KGeAs [R3m]
functional: r2SCAN
energy of formation: -0.40 eV/atom

Ga₂La₂O₇Sr [I4/mmm, #139]
functional: r2SCAN
energy of formation: -2.98 eV/atom

Cl₂Ga₂Hg₃Te₅ [Amm2, #38]
functional: vdW-DF-cx
energy of formation: -0.38 eV/atom

Hf3Ir [I-42m]
functional: PBEsol
energy of formation: -0.52 eV/atom

Sr2RhH2 [I4/mmm]
functional: PBEsol
energy of formation: -0.43 eV/atom

BaNaP [P4/nmm, #129]
functional: r2SCAN+rVV10
energy of formation: -0.97 eV/atom

TeSe2 [R-3m]
functional: optB86b-vdW
energy of formation: -0.01 eV/atom

CaO₅Te₂ [Fmm2, #42]
functional: r2SCAN+rVV10
energy of formation: -1.68 eV/atom

TiOBr (titanium oxybromide) [Pmmn, #59]
functional: rev-vdW-DF2
energy of formation: -2.25 eV/atom

MgS₄Ta₂ [Imm2, #44]
functional: r2SCAN
energy of formation: -1.33 eV/atom

S₅Sc₄Tb [P6₃/mmc, #194]
functional: r2SCAN
energy of formation: -2.12 eV/atom

Cs₃K₂P₃Th [C2/m, #12]
functional: r2SCAN+rVV10
energy of formation: -0.64 eV/atom

AlF₅Sn [P2₁, #4]
functional: r2SCAN
energy of formation: -3.21 eV/atom

LaAl3 [Pm-3m], no spin
functional: r2SCAN+rVV10
energy of formation: -0.30 eV/atom
experiment: LaAl3 (P63/mmc): formation enthalpy = -176 kJ/mol (powder, direct calorimetry)

AlO₈TlW₂ [P3̄m1, #164]
functional: r2SCAN
energy of formation: -2.36 eV/atom

MgTe₃ [Im3̄m, #229]
functional: r2SCAN+rVV10
energy of formation: -0.41 eV/atom